Calculated properties

1. Co5TlF12 (Cmmm): PBE+U cell parameter a 6.853 angstrom, cell parameter along the b axis 6.946 angstrom, cell parameter along the c axis 9.946 angstrom
2. SnPt2SSe5 (P3m1), (0001)-plane biaxial strain: +1%: r²SCAN+D3(BJ) cell parameter a 3.768 angstrom, cell parameter along the c axis 16.40 angstrom, D_calc 7.706 g/cm³, average nearest-neighbor distance 2.559 angstrom, minimum first-shell distance around Sn 2.608 angstrom, maximum distance from Sn to its first-shell neighbors 2.694 angstrom
3. NbSiC2 (P3m1): r2SCAN meta-GGA cell parameter a 3.213 angstrom, cell parameter along the c axis 21.96 angstrom, D_calc 4.906 g/cm³, average nearest-neighbor distance 1.960 angstrom
4. rhombohedral BiAlO3 (R3c), +0.5% biaxial strain in the (11-20) plane: HSE06 hybrid DFT cell parameter a 5.382 angstrom, cell parameter along the c axis 13.42 angstrom, D_calc 8.434 g/cm³, average nearest-neighbor distance 1.946 angstrom, minimum first-shell distance around Bi 2.256 angstrom, maximum distance from Bi to its first-shell neighbors 2.570 angstrom [measured: unstrained BiAlO3 (R3c): a = 5.375, c = 13.391 Å (powder); unstrained BiAlO3 (perovskite, R3c): density = 8.201 g/cm³ (from unit-cell volume)]
5. Mo3Cr2 (P4/mmm), uniaxial [001] strain of +2.4%: r2SCAN meta-GGA cell parameter a 3.017 angstrom, cell parameter along the c axis 15.53 angstrom, D_calc 9.205 g/cm³, average nearest-neighbor distance 2.628 angstrom, minimum first-shell distance around Mo 2.616 angstrom, maximum distance from Mo to its first-shell neighbors 3.347 angstrom
6. ZrAuSn (Pnma): r2SCAN meta-GGA cell parameter a 6.747 angstrom, cell parameter along the b axis 4.525 angstrom, cell parameter along the c axis 8.154 angstrom, D_calc 10.86 g/cm³, average nearest-neighbor distance 2.807 angstrom, closest interatomic contact involving gold 2.694 angstrom
7. Mn4CuAl5 (P4/mmm): DFT (PBEsol) cell parameter a 2.754 angstrom, cell parameter along the c axis 16.79 angstrom, D_calc 5.452 g/cm³, average nearest-neighbor distance 2.563 angstrom
8. phi-AgIn2 (I4/mcm), -0.75% uniaxial strain along [001]: r2SCAN meta-GGA (remark: doubtful: the k-mesh, or the interpolation on it, may be too coarse) cell parameter a 6.870 angstrom, cell parameter along the c axis 5.692 angstrom, minimum first-shell distance around Ag 2.846 angstrom [measured: unstrained AgIn2 (I4/mcm): a = 6.881, c = 5.62 Å (diffraction)]
9. C18H4Cl4N4S4 (P-1): HSE06+D3 cell parameter a 6.186 angstrom, cell parameter along the b axis 7.922 angstrom, cell parameter along the c axis 10.33 angstrom, D_calc 1.877 g/cm³, average nearest-neighbor distance 1.365 angstrom, minimum first-shell distance around Cl 1.704 angstrom [measured: a = 6.1, b = 7.63, c = 10.25 Å (single crystal, single-crystal X-ray diffraction, on the paper's own axes)]
10. Al2O3 (Pna21): r2SCAN meta-GGA cell parameter a 4.834 angstrom, cell parameter along the b axis 8.307 angstrom, cell parameter along the c axis 8.931 angstrom, D_calc 3.777 g/cm³, average nearest-neighbor distance 1.797 angstrom [measured: a = 4.834, b = 8.31, c = 8.935 Å (diffraction, on the paper's own axes), density = 3.72 g/cm³ (κ)]
11. NiAs-type NbS (P63/mmc): r2SCAN meta-GGA cell parameter a 3.295 angstrom, cell parameter along the c axis 6.625 angstrom, D_calc 6.661 g/cm³, average nearest-neighbor distance 2.522 angstrom [measured: a = 3.32, c = 6.46 Å (diffraction)]
12. In5GaP2As4 (P4mm): r2SCAN meta-GGA cell parameter a 3.951 angstrom, cell parameter along the c axis 16.68 angstrom, D_calc 6.411 g/cm³, average nearest-neighbor distance 2.703 angstrom
13. Pb3Sn3S2Se4 (P-3m1): DFT (PBEsol) cell parameter a 4.202 angstrom, cell parameter along the c axis 20.63 angstrom, D_calc 7.147 g/cm³, average nearest-neighbor distance 2.958 angstrom
14. Cu2SiSe4 (I-42m), +0.8% biaxial strain in the (110) plane: r2SCAN meta-GGA cell parameter a 5.436 angstrom, cell parameter along the c axis 10.54 angstrom, D_calc 5.026 g/cm³, average nearest-neighbor distance 2.315 angstrom, minimum first-shell distance around Si 2.290 angstrom, maximum distance from Si to its first-shell neighbors 2.295 angstrom
15. VSn2PtSe8 (P3m1), uniaxial [0001] strain of -0.8%: rVV10 cell parameter a 3.827 angstrom, cell parameter along the c axis 22.86 angstrom, D_calc 6.388 g/cm³, average nearest-neighbor distance 2.668 angstrom, minimum first-shell distance around V 2.587 angstrom, maximum distance from V to its first-shell neighbors 2.614 angstrom
16. Pt4NiAl2Co3 (Amm2): DFT (PBEsol) cell parameter a 3.642 angstrom, cell parameter along the b axis 3.763 angstrom, cell parameter along the c axis 18.79 angstrom, D_calc 13.79 g/cm³, average nearest-neighbor distance 2.563 angstrom
17. VFe3 (Pm-3m): DFT (PBEsol) (remark: doubtful) cell parameter a 3.501 angstrom, D_calc 8.452 g/cm³, average nearest-neighbor distance 2.476 angstrom
18. TaCo6Cu (P4/mmm), uniaxial [001] strain of +2%: DFT (PBEsol) cell parameter a 3.553 angstrom, cell parameter along the c axis 7.207 angstrom, D_calc 10.91 g/cm³, average nearest-neighbor distance 2.485 angstrom, minimum first-shell distance around Ta 2.512 angstrom, maximum distance from Ta to its first-shell neighbors 2.586 angstrom
19. Zr5N4 (R-3m): r2SCAN meta-GGA cell parameter a 3.242 angstrom, cell parameter along the c axis 39.88 angstrom, D_calc 7.029 g/cm³, average nearest-neighbor distance 2.277 angstrom, minimum first-shell distance around N 2.253 angstrom, maximum distance from N to its first-shell neighbors 2.318 angstrom
20. C20H10N4O2 (P-1): r²SCAN+D3(BJ) cell parameter a 3.675 angstrom, cell parameter along the b axis 6.613 angstrom, cell parameter along the c axis 14.73 angstrom, D_calc 1.586 g/cm³, average nearest-neighbor distance 1.169 angstrom, minimum first-shell distance around H 1.027 angstrom
21. ordered Pd5Se0.5S3.5 (P1): r2SCAN meta-GGA cell parameter a 4.475 angstrom, cell parameter along the b axis 6.493 angstrom, cell parameter along the c axis 10.83 angstrom, D_calc 7.388 g/cm³, average nearest-neighbor distance 2.348 angstrom, minimum first-shell distance around Pd 2.323 angstrom
22. Cu2HgSnS4 (I-42m), -1% biaxial strain in the (001) plane: r2SCAN meta-GGA cell parameter a 5.533 angstrom, cell parameter along the c axis 11.07 angstrom, D_calc 5.628 g/cm³, average nearest-neighbor distance 2.351 angstrom, minimum first-shell distance around Sn 2.440 angstrom, maximum distance from Sn to its first-shell neighbors 2.440 angstrom [measured: unstrained Cu2HgSnS4 (tetragonal, I-42m): a = 5.575 Å, density = 5.56 g/cm³ (directly measured, not X-ray)]
23. SrZn3Ga (I4mm), (110)-plane biaxial strain: -0.75%: r2SCAN meta-GGA cell parameter a 4.350 angstrom, cell parameter along the c axis 10.53 angstrom, D_calc 5.895 g/cm³, average nearest-neighbor distance 2.707 angstrom, minimum first-shell distance around Ga 2.553 angstrom, maximum distance from Ga to its first-shell neighbors 2.560 angstrom
24. BaAg2As2 (I4/mmm), uniaxial [001] strain of +0.8%: r2SCAN meta-GGA cell parameter a 4.558 angstrom, cell parameter along the c axis 11.35 angstrom, D_calc 7.086 g/cm³, average nearest-neighbor distance 2.841 angstrom, minimum first-shell distance around Ba 3.479 angstrom, maximum distance from Ba to its first-shell neighbors 3.639 angstrom [measured: unstrained BaAg2As2 (I4/mmm): a = 4.603, c = 10.867 Å (single crystal, 295 K, single-crystal and powder X-ray diffraction)]
25. TaRhNi4 (F-43m), -1% biaxial strain in the (111) plane: r2SCAN meta-GGA cell parameter a 6.562 angstrom, D_calc 12.20 g/cm³, average nearest-neighbor distance 2.436 angstrom, minimum first-shell distance around Ta 2.705 angstrom, maximum distance from Ta to its first-shell neighbors 2.885 angstrom, lattice strain Δd/d_0 of the (111) planes 0.833 %
26. La4Y3AlO12 (P-1), (100)-plane biaxial strain: -1.2%: r2SCAN meta-GGA cell parameter a 5.798 angstrom, cell parameter along the b axis 5.855 angstrom, cell parameter along the c axis 8.286 angstrom, D_calc 6.147 g/cm³, average nearest-neighbor distance 2.147 angstrom, minimum first-shell distance around Al 1.964 angstrom
27. CuSn3O4 (P4mm), (001)-plane biaxial strain: +1%: r²SCAN+rVV10 cell parameter a 3.836 angstrom, cell parameter along the c axis 17.81 angstrom, D_calc 6.132 g/cm³, average nearest-neighbor distance 2.122 angstrom, minimum first-shell distance around Cu 1.943 angstrom, maximum distance from Cu to its first-shell neighbors 1.953 angstrom
28. Zr6AlGaN2 (Amm2): r2SCAN meta-GGA cell parameter a 8.913 angstrom, cell parameter along the b axis 3.384 angstrom, cell parameter along the c axis 11.49 angstrom, D_calc 6.440 g/cm³, average nearest-neighbor distance 2.389 angstrom
29. Cd2ZnS2Se (P3m1), pressurized to 1.5 GPa: DFT (PBEsol) cell parameter a 4.013 angstrom, cell parameter along the c axis 10.01 angstrom, D_calc 5.153 g/cm³, average nearest-neighbor distance 2.442 angstrom, minimum first-shell distance around Zn 2.400 angstrom, maximum distance from Zn to its first-shell neighbors 2.415 angstrom
30. C10H12N2O8S2 (P-1), at 2 GPa: r²SCAN+D3(BJ) cell parameter a 6.738 angstrom, cell parameter along the b axis 6.455 angstrom, cell parameter along the c axis 7.690 angstrom, D_calc 1.864 g/cm³, average nearest-neighbor distance 1.182 angstrom, minimum first-shell distance around H 1.036 angstrom
31. hexagonal Y2O3 (P-3m1): DFT (PBEsol) cell parameter a 3.637 angstrom, cell parameter along the c axis 5.783 angstrom, D_calc 5.660 g/cm³, average nearest-neighbor distance 2.257 angstrom [measured: Y2O3 (cubic, Ia-3): density = 5.03 g/cm³ (theoretical density)]
32. CoGe2 (P42/mnm), (001)-plane biaxial strain: +2%: r2SCAN meta-GGA cell parameter a 5.751 angstrom, cell parameter along the c axis 3.053 angstrom, D_calc 6.717 g/cm³, average nearest-neighbor distance 2.312 angstrom, minimum first-shell distance around Ge 2.312 angstrom, maximum distance from Ge to its first-shell neighbors 2.325 angstrom [measured: unstrained CoGe2 (face-centered orthorhombic): density = 7.5 g/cm³]